* K2TiF6 (P-3m1), +4.5% shear strain between [11-20] and [1-100]: r2SCAN calculated electronic band gap 5.5 eV
* In2Ga2P3As (R3m): WC calculated electronic band gap 0.3 eV
* Sb2Te3, 2D slab: HSE06 calculated electronic band gap 1.1 eV
* SnSi7 (Cm), +1.5% uniaxial strain along [100]: PBE0@PBE calculated electronic band gap 1.3 eV
* Ga2InN3 (R3), uniaxial strain ∥ [0001]: -0.8%: HSE06@PBE calculated electronic band gap 2.0 eV
* Zr2I3Br3 (Pm), at 1.5 GPa: PBE+D3(BJ) calculated electronic band gap 0.0 eV
* WSSe (P3m1): HSE06@PBE calculated electronic band gap 0.9 eV; vs observed: WSSe (P3m1): optical gap = 1.9 eV (film, 1 layer, 0 K, photoluminescence)
* Ba4Sb3 (I-43d): LDA calculated electronic band gap 0.0 eV
* RbMgScN2 (P-4m2): GW (G0W0@PBE) calculated electronic band gap 2.2 eV
* LiICl2 (R-3m): PBE+D3(BJ) calculated electronic band gap 1.5 eV
* GeSi5 (P3m1), uniaxial strain ∥ [0001]: +1%: HSE06@PBE calculated electronic band gap 1.1 eV
* GeSi2O6 (C2): GLLB-SC calculated electronic band gap 7.9 eV
* WS2 (P63/mmc), (0001) plane strained biaxially by -2.4%: GW (G0W0@PBE) calculated electronic band gap 1.4 eV; vs observed: unstrained WS2 (2H, P63/mmc): band gap = 1.35 eV (bulk)
* NiVSbO6 (Cc): PBEsol (remark: not the ground state) calculated electronic band gap 0.2 eV
* HfTiO4 (Pmn21), (010) in-plane biaxial strain of -3.6%, no out-of-plane cell relaxation: PBEsol calculated electronic band gap 3.8 eV; vs observed: HfTiO4 (orthorhombic, Pbcn): optical gap = 3.42 eV (film, as deposited, indirect allowed transition, XPS Hf:Ti 0.48:0.52, optical absorption)
* WMoSe4, sheet, +3% biaxial strain in its plane: PBE0@PBE calculated electronic band gap 2.3 eV